DFT results

Q: What does r2SCAN give for a cobalt dopant on a nickel site (site 1 of 2) in Ni2GeSi in P2_1/m, monoclinic (25% Co doping)?
A: The N(E) within ~0.4 eV of E_F is 0.295 states/eV per atom.

Task: estimate the PBEsol result for the (110) surface of Fe3Ni2 in C2/m (3.7 Å film).
Answer: average nearest-neighbor distance 2.302 Å, slab thickness between the outermost nuclei 2.450 Å and closest atom–atom distance 2.290 Å

Task: estimate the PET-OMAD-S (machine-learned potential) result for Au2SnTe3 in Imm2, orthorhombic.
Answer: atomic volume 32.1 Å³/atom

Task: estimate the PBE result for the (100) surface of AlGaN2 in P-4m2 (14.1 Å film).
Answer: calculated VBM–CBM gap 2.09 eV

Q: What does PBE+D3(BJ) give for WSSe in Cm, monoclinic?
A: The atomic volume is 18.7 Å³/atom.

Task: estimate the LDA result for Cs2Au2Br3Cl3 in Fmm2.
Answer: m_h* (harmonic average over directions) 0.297 mₑ

Task: estimate the LDA result for a neutral vacant silicon site in cubic SiP2 (supercell size: 24 atoms, chemical potential limit: P-rich) (remark: doubtful: it includes the strain energy of another functional's geometry).
Answer: formation enthalpy 2.75 eV

Task: estimate the PBEsol result for D022 TiAl3 in I4/mmm.
Answer: atomic volume 15.5 Å³/atom

Task: estimate the PBEsol+D3(BJ) result for an atomically thin sheet of Bi2Te3 in R-3m, rhombohedral (layer count 1).
Answer: calculated minimum vertical band gap 1.251 eV
In the lab, bulk Bi2Te3 (R-3m) shows a smallest direct gap of 0.18 eV.

Q: What does r2SCAN give for an atomically thin sheet of H2CdO2 in P-3m1, trigonal (layer count 1)?
A: The calculated minimum vertical band gap is 2.896 eV.

Task: estimate the LAK result for the (0001) surface of beta-Si3N4 (5.8 Å thin film).
Answer: EA 3.52 eV
When Si3N4 (amorphous) is measured, the electron affinity is 2.1 eV.

Q: What does rev-vdW-DF2 give for MoW3Se2Te6 in Pmm2, orthorhombic (remark: doubtful)?
A: The m_h* (harmonic average over directions) is 0.580 mₑ.

Task: estimate the EAM (force field) result for PtNiCu2 in Pmm2, orthorhombic.
Answer: lowest ω_opt(Γ) (< 0 if imaginary) 84.95 cm^-1

Task: estimate the r2SCAN result for an indium dopant on a magnesium site (next to 3 S and 1 Se) in Mg2SSe in R3m, rhombohedral (1 in every 14 substituted).
Answer: total spin magnetic moment of the cell 0.998 μ_B and maximum spin magnetic moment on a single atom 0.271 μ_B

Task: estimate the PW91 result for a gallium dopant on an aluminum site (next to 6 Al, 6 Ni and 1 Pt) in PtNi3Al4 in R3, rhombohedral (6.25% Ga doping) (remark: doubtful).
Answer: N(E) within ~0.4 eV of E_F 0.260 states/eV per atom

Q: What does PBE give for the (0 0 1) surface of rock-salt PbTe in Fm-3m, cubic (9.8 Å thin film)?
A: The calculated VBM–CBM gap is 0.86 eV.
In experiments on bulk PbTe (rock salt, Fm-3m), the band gap is 0.19 eV (4 K, earlier experiment).